- AlB2-type manganese diboride: r2SCAN mean atomic volume 8 Å³ per atom; vs experiment: volume = 7.92 Å³/atom (diffraction)